{"compound": "HgSb4S8", "space_group": "C2/c, monoclinic", "method": "r2SCAN-L", "E_form [eV per atom]": -0.28}
{"compound": "CaC2-type KO2", "experiment": "volume 18.16 Å³/atom (diffraction)", "method": "revTPSS", "mean atomic volume [Å³/atom]": 17.7}